C12H12Cl4CuN2 (P-1): theory against experiment

Volume. Measurements give 11.58 Å³/atom (273 K, diffraction). Calculations give 12.77 Å³/atom with BEEF-vdW, 11.22 Å³/atom with r2SCAN+D3(BJ), 11.13 Å³/atom with r2SCAN+rVV10, 11.34 Å³/atom with rVV10 and 11.34 Å³/atom with HSE06+D3(BJ).